Calculated properties

At the r2SCAN level, ZnAl4Sb4S (R3m, No. 160) (shear strain of +1.12% between the [0001] and [1-100] directions) shows a calculated energy gap of 0.72 eV.
According to r2SCAN, ZnAgCu (I4mm, No. 107) has a ρλ product along [001] of 9.522 10⁻¹⁶ Ω m².
At the PBEsol level, Sc2Se3 (C2/m) (remark: doubtful) shows a static ε_r of 22.8.
At the vdW-DF-C09 level, Rb4H2O2BrCl (Pm, No. 6) shows a conduction-band effective mass of 0.40 m_0.
At the r2SCAN level, lime (calcium oxide) ((111) plane strained biaxially by +1.6%, remaining dimensions unchanged) shows an average high-frequency dielectric constant of 3.510, a long-wavelength index of refraction (isotropic average) of 1.874 and a Δn (n_e − n_o) of -0.007. Experimentally, unstrained CaO (Fm-3m) has an electronic permittivity of 3.4 (square of refractive index). Experimentally, unstrained CaO (cubic, Fm-3m) has a refractive index of 1.837 (293 K).
According to HSE06, Zr2WN3 (C2/m, No. 12) has a calculated energy gap of 0.00 eV.
At the HSE06 level, Ti2Ru (Cmcm) (remark: doubtful: it includes the strain energy of another functional's geometry) shows an E_form of -0.67 eV atom⁻¹.
At the PBEsol level, In3GaN2As2 (Cmm2, No. 35) shows an E_form of 0.05 eV atom⁻¹.
According to PET-OMat-S (machine-learned potential), Zr2Ru3Si (R-3m, No. 166) has an E_form of -0.59 eV atom⁻¹.
At the PBEsol level, GeSiC2 (R3m, No. 160) shows an average volume per atom of 11.6 Å³/atom.
According to HSE06, NbTi5C3N3 (P4mm, No. 99) has an average volume per atom of 9.8 Å³/atom.
According to HSE06, zirconium germanate (ZrGeO4) (Cmmm, No. 65) has a calculated direct gap E_g,dir of 3.071 eV.
According to PET-OMat-S+D3(BJ) (machine-learned potential), Ga5P4As (Imm2) (remark: without LO-TO splitting) has a highest-frequency Γ mode without LO–TO splitting of 384 cm⁻¹.
At the HSE06 level, lithium gallium selenide (LiGaSe2) (I-42d, No. 122) shows a hole eff. mass (directional harmonic avg.) of 0.471 m_0, a G_H of 19.77 GPa, a Young's modulus E in the Hill approximation of 50.80 GPa, a single-crystal elastic constant C11 of 56.89 GPa, a single-crystal elastic constant C12 of 24.65 GPa and a single-crystal elastic constant C13 of 33.86 GPa.
At the PBEsol level, LuAgS2 (C2) (remark: without LO-TO splitting) shows a highest-frequency Γ mode without LO–TO splitting of 297 cm⁻¹.
At the r2SCAN level, NbW2Mo (Fm-3m, No. 225) shows an average volume per atom of 16.3 Å³/atom.
At the r2SCAN level, RuSi2 (I4/mcm) (on the lattice of CoSi2) (remark: without LO-TO splitting) shows a highest-frequency Γ mode without LO–TO splitting of 550 cm⁻¹.
At the PBEsol level, AlGa2 (Fd-3m, No. 227) shows an E_form of 0.17 eV atom⁻¹.
At the PBEsol+U level, SrCrF6 (P312, No. 149) shows a magnetic moment of 0.25 μ_B/atom.
At the PBEsol level, aluminum nitride (AlN) (F-43m, No. 216) shows an average volume per atom of 10.5 Å³/atom. Measurements on AlN (P63mc) find a volume of 10.43 Å³/atom (diffraction).
According to r2SCAN, Hg2SnGeP4 (I-4, No. 82) has a wavenumber of the lowest-lying optical phonon at the Brillouin zone centre (negative if imaginary) of 37.78 cm⁻¹.
According to r2SCAN, ZrMo4VN6 (R3, No. 146) (cell parameters taken from ZrNb4VN6) has an electrical resistivity at 300 K of 72.4 μΩ cm.
At the PBEsol level, Mg3CdSe4 (R-3m, No. 166) shows an average volume per atom of 20.8 Å³/atom.
According to B1WC, Nowotny–Juza lithium zinc arsenide has a calculated energy gap of 1.53 eV. Experiment gives it a band gap of 1.51 eV.
According to WC, BaMgAl2Si (Imm2) has an average DOS within approximately ±0.2 eV of the Fermi level of 0.316 states/eV per atom.
According to PBEsol, Ga2Al2P3Sb (C2, No. 5) (cell parameters taken from Ga2Al2As3Sb) (remark: without LO-TO splitting) has a highest-frequency Γ mode without LO–TO splitting of 379 cm⁻¹.
At the HSE06 level, Rb4GaI5 (I4, No. 79) (remark: doubtful: it includes the strain energy of another functional's geometry) shows an E_form of -1.44 eV atom⁻¹.
At the r2SCAN level, Cs2NaFeCl6 double perovskite (Fm-3m) shows a wavenumber of the lowest-lying optical phonon at the Brillouin zone centre (negative if imaginary) of 53.15 cm⁻¹.
According to PBEsol, LuSeH (P-6m2, No. 187) has an average high-frequency dielectric constant of 9.676 and a long-wavelength index of refraction (isotropic average) of 3.111.
At the r2SCANh level, MgZn6O7 (R3m, No. 160) shows a calculated energy gap of 2.23 eV.
At the PBEsol level, Ti2Ir3Al (P4/mmm) shows a mass density of 13.63 g/cm^3, an average distance from each atom to its closest neighbor of 2.641 Å, a length of lattice vector a of 2.903 Å, a length of lattice vector c of 10.11 Å and an average distance from the Ir site to its 8 nearest neighbors of 2.656 Å.
At the PBEsol level, V3B4 (Immm, No. 71) (remark: without LO-TO splitting) shows a highest-frequency Γ mode without LO–TO splitting of 920 cm⁻¹.